DFT results

## cubic PbZrO3 (Pm-3m)
optB88-vdW results
calculated smallest direct gap: 2.461 eV

## GaB3N3As (Pmm2)
optB88-vdW results
calculated smallest direct gap: 1.016 eV

## Mg2SiO4 (magnesium orthosilicate) (I4/mmm), pressure: 2.5 GPa
HSE06@PBE results
calculated smallest direct gap: 6.098 eV
experimental value: Mg2SiO4 (forsterite, Pnma) at ambient pressure: band gap = 8.7 eV (300 K, normal-incidence specular reflectance)

## ordered GeSe0.5Te0.5 (R-3m)
TASK results
remark: doubtful: the gap is so narrow that the bands may be crossed or inverted
calculated smallest direct gap: 0.092 eV

## β-tridymite silica, +1.6% uniaxial strain parallel to [0001]
HSE06@PBE results
calculated smallest direct gap: 7.078 eV
experimental value: unstrained SiO2 (P42/mnm): optical gap = 8.75 eV (single crystal, 290 K, optical absorption threshold)

## Ba3MgNb2O9 (P-3m1), at 10 GPa
WC results
calculated smallest direct gap: 3.067 eV

## Rb2Te (rubidium telluride) (P63/mmc), pressure: 1.5 GPa
vdW-DF-cx results
calculated smallest direct gap: 1.885 eV

## cinnabar mercury telluride
PBE0@PBE results
calculated smallest direct gap: 1.884 eV
experimental value: HgTe (F-43m): band gap = 0.0 eV (300 K)

## SrHfO3 (strontium hafnate) (Imma), biaxially strained by +1.5% in the (001) plane
HSE06@PBE results
calculated smallest direct gap: 5.836 eV
experimental value: SrHfO3 (Pnma): band gap = 6.1 eV (film, spectroscopic ellipsometry)

## w-boron nitride (P63mc), -2.4% uniaxial strain parallel to [1-100]
GLLB-SC results
calculated smallest direct gap: 10.73 eV
experimental value: BN (hexagonal (h-BN), P63/mmc): smallest direct gap = 6.4 eV (film, 300 K, photocurrent spectroscopy)

## Mg6Se5Te (R3)
HSEsol results
calculated smallest direct gap: 3.353 eV

## ScAlP2 (P3m1), in the GaAlP2 lattice
MS2 results
calculated smallest direct gap: 1.990 eV

## Tl3ClBr2 (P-6m2)
HSE06@PBE results
calculated smallest direct gap: 2.383 eV

## ordered Si0.5Ge0.5 (P3m1)
HSE06@PBE results
calculated smallest direct gap: 1.200 eV

## LiScS2 (R-3m)
GW (G0W0 from PBE) results
calculated smallest direct gap: 4.213 eV

## rutile MgF2 (P42/mnm), -1% biaxial strain in the (001) plane
PW91 results
calculated smallest direct gap: 6.984 eV
experimental value: unstrained MgF2 (P42/mnm): optical gap = 11.8 eV (single crystal)